First-principles data

GaInPt (F-43m), (110) face, film thickness 10.9 Å by revPBE → calculated band gap 0.00 eV
ScAlO3 (R3c), (11-20) surface, 5.1 Å film by LDA → calculated band gap 3.75 eV
Ge2STe (Cm), (010) surface, 6.0 Å film by MS2 → calculated band gap 0.83 eV
rock-salt CaTe by PW91 → calculated band gap 1.45 eV; vs expt.: optical gap = 4.1 eV